Computed values

According to DFT (PBE), trigonal Li2PbMgP2O8 in No. 147 has a shear modulus (Hill average) of 49.84 GPa, a Young's modulus (Hill average) of 126.3 GPa, an elastic constant C11 of 164.3 GPa, an elastic constant C12 of 62.45 GPa and an elastic constant C13 of 54.14 GPa.
According to DFT-LDA, trigonal Mn3PtRu2Sb3 in No. 156 (remark: doubtful: it includes the strain energy of another functional's geometry) has a formation energy of 0.14 eV per atom.
According to DFT-LDA, Ge3Sn in P-4m2 (-2.4% uniaxial strain along [110]) has a density of states within about 0.2 eV of the Fermi level of 0.035 states/eV per atom, an energy relative to the unstrained cell of 3.578 meV/atom and a uniaxial stress, positive in tension of -1.911 GPa.
According to DFT (PBE), orthorhombic SrAl2SnO6 in No. 44 (at p = 3 GPa) has a calculated band gap of 1.28 eV.
At the DFT-LDA level, rhombohedral ordered InSe0.5S0.5 in No. 160 (+2.25% shear, axes [1-100] and [0001]) shows a lowest optical phonon at the zone centre (negative if imaginary) of 41.98 cm⁻¹.
According to DFT (PBE), half-Heusler LaPtBi has a volume of 28.2 Å³ per atom.
At the revPBE level, orthorhombic W3TaGeSi7 in No. 44 shows a density of states within about 0.4 eV of the Fermi level of 0.239 states/eV per atom.
According to DFT (PBEsol), pyrite-type CdSe2 in Pa-3 has a lattice constant a of 6.612 Å, a density of 6.211 g/cm³ and a mean distance to the nearest neighbour of 2.518 Å. When it is measured, a = 6.615 Å.
According to DFT (PBE), rhombohedral ordered Zn0.5Cd0.5SnO3 in No. 146 (+1.2% [0001] uniaxial strain) has a mean transverse strain of -0.225 %.
At the DFT (PBEsol) level, monoclinic La2ScInO6 in No. 14 (+2.4% equibiaxial strain in (001)) shows an electron effective mass of 0.58 electron masses.
According to DFT (PBE), cubic HfCo2 in No. 227 has a density of states within about 0.2 eV of the Fermi level of 1.341 states/eV per atom, a largest spin moment on one atom of 0.006 μB and a spin polarisation near the Fermi level of -39.60 %.
At the rVV10 level, GeSc2Te4 in R-3m shows a bulk modulus of 34 GPa.
According to DFT-LDA, tetragonal WO3 in No. 129 has a volume of 13.6 Å³ per atom. Measurements on WO3 (P4/nmm) find a volume of 13.83 Å³/atom (diffraction).
At the MACE-MPA-0 (machine-learned potential) level, tetragonal MgY2O4 in No. 139 shows a lowest optical phonon at the zone centre (negative if imaginary) of -102.9 cm⁻¹.
According to DFT (PBEsol), tetragonal In2O3 in No. 115 (at the lattice parameters of Gd2O3) has a lowest optical phonon at the zone centre (negative if imaginary) of -140.1 cm⁻¹.
At the DFT (PBE) level, cubic Fe in No. 225 (+3% equibiaxial strain in (110)) shows a magnetic moment of 1.17 μB per atom. In the lab, unstrained Fe (bcc, Im-3m) shows a saturation moment per atom of 2.2 μB (0 K).